{"compound": "Na3Sn", "space_group": "I4/mmm", "system": "(100) surface, 7.2 Å film", "method": "r²SCAN+SOC", "remark": "doubtful", "density of states within about 0.2 eV of the Fermi level [states/eV per atom]": 0.358}
{"compound": "AuCuSn2 (11-20)", "space_group": "P-3m1, No. 164", "system": "4.2 Å thick film", "method": "DFT (PBEsol)", "density of states within about 0.2 eV of the Fermi level [states/eV per atom]": 0.488}
{"compound": "W6Mo (110)", "space_group": "C2/m, No. 12", "system": "4.3 Å thick film", "method": "r²SCAN+SOC", "density of states within about 0.2 eV of the Fermi level [states/eV per atom]": 0.873}
{"compound": "Ti2CTe2", "space_group": "I4/mmm, No. 139", "method": "rVV10", "density of states within about 0.2 eV of the Fermi level [states/eV per atom]": 0.926}
{"compound": "ZrN", "space_group": "P6_3/mmc, No. 194", "method": "DFT (PBE)", "density of states within about 0.2 eV of the Fermi level [states/eV per atom]": 0.262}
{"compound": "TaNbC2", "space_group": "P-6m2", "system": "(11-20) surface, 4.5 Å film", "method": "r2SCAN meta-GGA", "density of states within about 0.2 eV of the Fermi level [states/eV per atom]": 0.558}
{"compound": "Ti4Al2CN (10-10)", "space_group": "P-3m1, No. 164", "system": "7.8 Å thick film", "method": "DFT (PBEsol)", "density of states within about 0.2 eV of the Fermi level [states/eV per atom]": 0.727}
{"compound": "C38-type MnAlGe", "method": "DFT-LDA", "density of states within about 0.2 eV of the Fermi level [states/eV per atom]": 0.581, "spin polarisation near the Fermi level [%]": -15.45, "largest spin moment on one atom [μB]": 2.175, "observed": "ordered moment 1.4 μB (powder, for Mn, neutron diffraction)"}
{"compound": "PtPdSi2", "space_group": "Pmn21", "system": "(100) surface, 5.3 Å film", "method": "DFT (PBE)", "density of states within about 0.2 eV of the Fermi level [states/eV per atom]": 0.433}
{"compound": "Cu (110)", "system": "8.7 Å thick film", "method": "DFT (PBEsol)", "density of states within about 0.2 eV of the Fermi level [states/eV per atom]": 0.280}
{"compound": "Ni", "system": "slab cut parallel to the (0001) plane, roughly 10 Å in thickness, outermost Ni sites occupied by Co", "method": "DFT-LDA", "density of states within about 0.2 eV of the Fermi level [states/eV per atom]": 1.406, "spin polarisation near the Fermi level [%]": -75.78, "largest spin moment on one atom [μB]": 1.712}
{"compound": "Ni3Sn (100)", "space_group": "Pmmn, No. 59", "system": "6.3 Å thick film", "method": "DFT-LDA", "remark": "doubtful", "density of states within about 0.2 eV of the Fermi level [states/eV per atom]": 1.129}
{"compound": "Mo (110)", "system": "11.1 Å thick film", "method": "LDA (VWN)", "density of states within about 0.2 eV of the Fermi level [states/eV per atom]": 0.838}
{"compound": "TiNbN2", "space_group": "I41/amd", "system": "(001) surface, 6.4 Å film", "method": "DFT (PBEsol)", "density of states within about 0.2 eV of the Fermi level [states/eV per atom]": 0.550}
{"compound": "RuNbO4", "space_group": "Cmmm, No. 65", "method": "DFT (PBE)", "density of states within about 0.2 eV of the Fermi level [states/eV per atom]": 0.664}
{"compound": "RuCoSi2 (110)", "space_group": "P4/mmm, No. 123", "system": "8.1 Å thick film", "method": "RPBE", "density of states within about 0.2 eV of the Fermi level [states/eV per atom]": 0.392}
{"compound": "TiMoCo (010)", "space_group": "Ima2, No. 46", "system": "11.7 Å thick film", "method": "DFT-LDA", "density of states within about 0.2 eV of the Fermi level [states/eV per atom]": 1.188}
{"compound": "TaNbCN (11-20)", "space_group": "R-3m, No. 166", "system": "7.8 Å thick film", "method": "DFT (PBEsol)", "density of states within about 0.2 eV of the Fermi level [states/eV per atom]": 0.426}
{"compound": "Sn2SiC", "space_group": "R3m", "system": "(11-20) surface, 7.7 Å film", "method": "r2SCAN meta-GGA", "density of states within about 0.2 eV of the Fermi level [states/eV per atom]": 0.321}
{"compound": "moncheite (PtTe2)", "system": "(10-10) surface, 7.0 Å thick film", "method": "DFT (PBEsol)", "density of states within about 0.2 eV of the Fermi level [states/eV per atom]": 0.197}
{"compound": "BaSn5", "system": "slab cut parallel to the (11-20) plane, roughly 8 Å in thickness, outermost Sn sites occupied by Pb", "method": "DFT (PBEsol)", "remark": "doubtful", "density of states within about 0.2 eV of the Fermi level [states/eV per atom]": 0.572}
{"compound": "alpha-Sn", "space_group": "Fd-3m", "system": "(111) surface, 15.1 Å film, hydrogen-capped", "method": "PBEsol+D3", "remark": "doubtful", "density of states within about 0.2 eV of the Fermi level [states/eV per atom]": 0.022}
{"compound": "vulcanite (CuTe)", "space_group": "Pmmn", "method": "revPBE+D3(BJ)", "density of states within about 0.2 eV of the Fermi level [states/eV per atom]": 0.381, "mean Fermi velocity [10⁵ m/s]": 6.667}
{"compound": "LaRuSi3", "space_group": "I4mm", "method": "DFT (PBE)", "density of states within about 0.2 eV of the Fermi level [states/eV per atom]": 0.380}